First-principles data

compound, symmetry, case, theory, result, experiment
ZnAl2, Pnma, compare: mixture, PBEsol, GGA-PBEsol atomic volume 15.63 Å³/atom; PBEsol formation energy 0.030 eV atom⁻¹, -
Mg2Ga2N, P-3m1, -, r2SCAN+rVV10, volume 15.6 Å³/atom, -
SrNiF₆, "R-3m, No. 166", -, r2SCAN+U, theoretical VBM–CBM gap 2.27 eV, -
KZn₂As₂, "P-3m1, No. 164", -, "r2SCAN+rVV10, from the Fermi surface", directionally averaged Drude plasma energy 3.10 eV, -
Mo₂TcB₂, "P4/mbm, No. 127", compare: mixture, BEEF-vdW, formation energy calculated with the BEEF-vdW functional -0.380 eV atom⁻¹; formation energy uncertainty from the BEEF-vdW ensemble 0.105 eV atom⁻¹; ensemble uncertainty of the reaction energy for formation from the competing phases 6 meV atom⁻¹; ensemble probability of stability against decomposition into its competing phases 0.0 %, -
GeS2, Pnma, -, r²SCAN, ρ 3.14 g/cm³; E_hull (compound itself excluded from the hull) 37 meV atom⁻¹; E_coh 3.63 eV atom⁻¹, "GeS2 (phase not stated): density 2.94 g/cm³ (287 K), cohesive energy 3.63 eV per atom (heats of formation)"
Mg₂Pd, "Pnma, No. 62", -, r²SCAN, E_form -0.52 eV atom⁻¹, -
hexagonal LaBr3, P63/m, -, DD-r2SCANH with spin-orbit coupling, theoretical VBM–CBM gap 5.38 eV, "optical gap 5.4 eV (10 K, synchrotron luminescence excitation spectra)"